Computed values

CsRbO (F-43m), -1.5% biaxial strain in the (001) plane | HSE06@PBE | calculated band gap Eg 3.17 eV
GaAlO3 (R-3), -1.6% biaxial strain in the (0001) plane | HSE06@PBE | calculated band gap Eg 5.80 eV [observed: GaAlO3 (alloy, R-3c): band gap = 6.45 eV (film, XPS energy-loss onset)]
MgZnIr4O8 (F-43m) | TPSS | calculated band gap Eg 0.86 eV
ScGa2AlO6 (R3), -3% biaxial strain in the (0001) plane | HSEsol | calculated band gap Eg 5.72 eV
TiO2 (Fd-3m) | GW (G₀W₀@PBE) | calculated band gap Eg 5.37 eV [observed: TiO2 (anatase, I41/amd): band gap = 3.2 eV]
Li2Zn3Te4 (P-43m) | revPBE+D3(BJ) | calculated band gap Eg 1.56 eV
InGa2Al2Sb5 (Imm2), -2% biaxial strain in the (100) plane | PBE+D3(BJ) | calculated band gap Eg 0.34 eV
cubic HfO2 (Fm-3m) | GW (G₀W₀@PBE) | calculated band gap Eg 5.53 eV [observed: HfO2 (monoclinic, P21/c): band gap = 5.7 eV]
Cd2WMoO8 (P2), +2.4% uniaxial strain along [001], other dimensions held | hybrid DFT (HSE06) | calculated band gap Eg 3.83 eV
Ga3AlO6 (Cm), +3.6% uniaxial strain along [100] | HSE06@PBE | calculated band gap Eg 4.37 eV [observed: Al0.5Ga1.5O3 (alloy, monoclinic beta, C2/m): band gap = 5.15 eV (film, XPS energy loss onset)]
InB2N3 (P-6m2) | rev-vdW-DF2 | calculated band gap Eg 0.00 eV
Si4GeSn3 (Cm) | hybrid DFT (HSE06) | calculated band gap Eg 0.62 eV